First-principles data

TbPO4 in I41/amd
functional: DFT (r2SCAN)
remark: 4f levels left out
calculated band gap Eg: 6.69 eV

In₂Ti₂O₇ in No. 12
functional: DD-RSH-CAM with spin-orbit coupling
calculated band gap Eg: 6.14 eV

tetragonal BaO2 in I4/mmm
functional: r2SCAN0
calculated band gap Eg: 4.74 eV

NbIn₃₁Sn₁₆S₁₆ in No. 3
functional: hybrid DFT (HSE06)
calculated band gap Eg: 0.00 eV

Zn₇BeIn₈Al₈O₃₂ in No. 42
functional: r2SCANh
calculated band gap Eg: 3.26 eV

Ba2ZnTeO6 in Fm-3m
functional: hybrid DFT (HSE06)
calculated band gap Eg: 2.62 eV
expt.: Ba2ZnTeO6 (12-layer polytype, R-3m): band gap 3.52 eV (powder, UV-visible absorption)

Ba₃V₄O₁₃ in No. 15
functional: an optimally tuned hybrid with spin-orbit coupling
calculated band gap Eg: 5.48 eV

1T-zirconium disulfide in No. 164
functional: DD-r2SCANH with spin-orbit coupling
calculated band gap Eg: 1.86 eV
expt.: band gap 1.68 eV (C6, indirect)

dolomite-type BaSn(BO₃)₂
functional: DFT (r2SCAN)
calculated band gap Eg: 4.56 eV

YBi₁₅Zr₁₆O₅₆ in No. 166
functional: hybrid DFT (HSE06)
calculated band gap Eg: 4.01 eV

TiTaSbO₆ in No. 33, start: r²SCAN
functional: GW (G₀W₀@r2SCAN)
calculated band gap Eg: 3.82 eV

perovskite yttrium scandate
functional: hybrid DFT (HSE06)
calculated band gap Eg: 6.34 eV
expt.: YScO3 (amorphous): band gap 6.0 eV (film)